DFT results

r2SCAN meta-GGA gives orthorhombic intermetallic TiIr2Al8 [Immm, no. 71] a lattice constant a of 3.930 Å, a lattice constant b of 7.547 Å and a lattice constant c of 11.37 Å. GGA-PBEsol gives a Mn_Ru center in cubic intermetallic PuRu2 [Fd-3m, no. 227] (1 out of 16) a lattice constant a of 7.379 Å, a mean distance from the doped site to its 6 nearest neighbours of 2.485 Å and a change in volume per atom of -0.777 %. r2SCAN meta-GGA gives an Au_In center in cubic intermetallic MgAgCuIn [F-43m, no. 216] (1 out of 8) (remark: doubtful: the cell may not be fully relaxed) a lattice constant a of 6.483 Å and a change in volume per atom of -1.167 %. r2SCAN meta-GGA predicts that tetragonal ordered Mg0.25Cd0.25Zn0.5O [I-4, no. 82] has a lattice constant a of 4.691 Å and a lattice constant c of 9.299 Å. r2SCAN meta-GGA predicts that a Hf_Sc center in tetragonal ScZrTe (scandium zirconium telluride) [P4/nmm, no. 129] (1 out of 8) has a lattice constant a of 4.112 Å, a lattice constant c of 8.033 Å, a mean distance from the doped site to its 5 nearest neighbours of 2.975 Å and a change in volume per atom of -0.569 %. r2SCAN meta-GGA predicts that a Fe_Mn center in tetragonal intermetallic MnIr2Co [P4/mmm, no. 123] (1 out of 8) (remark: doubtful: the cells may be in different spin or electronic states, so their differences needn't come from the stated change) has a lattice constant a of 3.830 Å, a lattice constant c of 3.571 Å, a mean distance from the doped site to its 12 nearest neighbours of 2.648 Å and a change in volume per atom of -1.530 %. r2SCAN meta-GGA gives a Ga_Sn center in hexagonal intermetallic Mg3RuPd2Sn3 [P-62m, no. 189] (1 out of 9) a lattice constant a of 7.566 Å, a lattice constant c of 3.317 Å, a mean distance from the doped site to its 4 nearest neighbours of 2.643 Å and a change in volume per atom of -1.431 %. r2SCAN meta-GGA predicts that hexagonal Pt2Zn4AlSi (platinum zinc aluminum silicide) [P-6m2, no. 187] has a lattice constant a of 4.186 Å, a lattice constant c of 8.028 Å, a density of 9.635 g/cm³, a mean distance to the nearest neighbour of 2.524 Å and a shortest distance between two atoms of 2.417 Å. r2SCAN meta-GGA predicts that a Sr_Bi center (6-fold site) in triclinic BiNbO4 (bismuth niobate) [P-1, no. 2] (25% Sr substitution) has a lattice constant a of 5.576 Å, a lattice constant b of 7.758 Å, a lattice constant c of 7.787 Å, a mean distance from the doped site to its 6 nearest neighbours of 2.573 Å and a change in volume per atom of -0.476 %. r2SCAN meta-GGA gives tetragonal intermetallic Ti12AgZn3 [P4/mmm, no. 123] a lattice constant a of 4.016 Å and a lattice constant c of 16.12 Å. r2SCAN meta-GGA gives a Ge_Si center in orthorhombic Cu2CdSiS4 [Pmn21, no. 31] (1 out of 4) a lattice constant a of 7.633 Å, a lattice constant b of 6.465 Å, a lattice constant c of 6.253 Å, a mean distance from the doped site to its 4 nearest neighbours of 2.241 Å and a change in volume per atom of 0.906 %. r2SCAN meta-GGA predicts that a Pt_Ti center in H-phase Ti2AlC (25% Pt substitution) has a lattice constant a of 3.108 Å, a lattice constant c of 13.23 Å, a mean distance from the doped site to its 3 nearest neighbours of 2.199 Å and a change in volume per atom of -0.143 %. GGA-PBEsol gives a Cr_V center in hexagonal V2CS [P63/mmc, no. 194] (1 out of 16) a lattice constant a of 3.072 Å, a lattice constant c of 10.65 Å, a mean distance from the doped site to its 3 nearest neighbours of 1.990 Å and a change in volume per atom of -0.232 %. r2SCAN meta-GGA predicts that ThCr2Si2-type BaRu2As2 has a lattice constant a of 4.165 Å, a lattice constant c of 12.40 Å, a density of 7.557 g/cm³, a mean distance to the nearest neighbour of 2.632 Å and a shortest distance between two atoms of 2.418 Å. Experimentally, it has a = 4.152, c = 12.25 Å (ThCr2Si2-type tetragonal, 300 K, powder XRD). r2SCAN meta-GGA predicts that a Li_Hf center in AlB2-type hafnium diboride (1 out of 8) has a lattice constant a of 3.123 Å, a lattice constant c of 3.480 Å, a mean distance from the doped site to its 12 nearest neighbours of 2.497 Å and a change in volume per atom of -0.801 %. GGA-PBEsol predicts that an As_Se center (4-fold site) in monoclinic Sn2HgSe3 (tin mercury selenide) [C2/c, no. 15] (1 out of 12) has a lattice constant a of 5.969 Å, a lattice constant b of 13.87 Å, a lattice constant c of 17.38 Å, a mean distance from the doped site to its 4 nearest neighbours of 2.655 Å and a change in volume per atom of 0.058 %. r2SCAN meta-GGA predicts that a Hf_V center in Cr3Si-type V3Pt (4.17% Hf substitution) has a lattice constant a of 4.812 Å, a mean distance from the doped site to its 14 nearest neighbours of 2.852 Å and a change in volume per atom of 1.809 %. r2SCAN meta-GGA gives a Zn_Ta center (6-fold site) in tetragonal Ta3B2 (tantalum boride) [P4/mbm, no. 127] (1 out of 18) a lattice constant a of 6.172 Å, a lattice constant c of 3.295 Å, a mean distance from the doped site to its 6 nearest neighbours of 2.489 Å and a change in volume per atom of -0.149 %. r2SCAN meta-GGA predicts that vanadium incorporated on the cadmium sublattice in tetragonal CdHg2SeTe2 [I-4m2, no. 119] (1 out of 5) has a lattice constant a of 4.531 Å, a lattice constant c of 19.38 Å, a mean distance from the doped site to its 4 nearest neighbours of 2.686 Å and a change in volume per atom of -0.774 %. r2SCAN+D3(BJ) gives TaV2SnS8 [P2/m] a lattice constant a of 6.056 Å, a lattice constant b of 3.426 Å and a lattice constant c of 11.50 Å. r2SCAN meta-GGA gives a Re_Mo center in orthorhombic intermetallic TaMoIr2Co4 [Amm2, no. 38] (1 out of 4) a lattice constant a of 4.230 Å, a lattice constant b of 5.322 Å, a lattice constant c of 9.123 Å, a mean distance from the doped site to its 12 nearest neighbours of 2.623 Å and a change in volume per atom of -0.171 %. r2SCAN meta-GGA gives Si substituting for Sn in Au3In3Sn [R-3] (1 in 4) a lattice constant a of 8.121 Å, a lattice constant c of 17.39 Å, a mean distance from the doped site to its 6 nearest neighbours of 2.601 Å and a change in volume per atom of -2.210 %. r2SCAN meta-GGA predicts that a Cu_Mg center (10-fold site) in orthorhombic intermetallic SrMg5Zn2 [Immm, no. 71] (1 out of 15) has a lattice constant a of 4.256 Å, a lattice constant b of 8.226 Å, a lattice constant c of 10.55 Å, a mean distance from the doped site to its 10 nearest neighbours of 2.929 Å and a change in volume per atom of -2.909 %. r2SCAN meta-GGA predicts that tetragonal ordered WGe0.8Si1.2 [I4mm, no. 107] has a lattice constant a of 3.257 Å and a lattice constant c of 39.77 Å.